crystal, space group, case, theory, result, measured
BaCu₂GeS₄, P3₁21, -0.8% biaxial strain parallel to (0001), optB88-vdW, computed lowest direct band-gap energy E_dir 1.296 eV, unstrained BaCu2GeS4 (P3121): band gap = 2.49 eV (UV-vis diffuse reflectance)
rutile GeO2, P42/mnm, -, optB88-vdW, computed lowest direct band-gap energy E_dir 0.557 eV, band gap = 4.68 eV (rutile)
AsSeCl, P3m1, -1.5% biaxial strain in the (0001) plane, HSE06+D3, computed lowest direct band-gap energy E_dir 1.974 eV; elastic strain energy 3.816 meV atom⁻¹; mean in-plane normal stress in the tension-positive convention -1.701 GPa, -
In₂AsPSe₈, P1, -, HSE06+D3(BJ), computed lowest direct band-gap energy E_dir 1.504 eV, -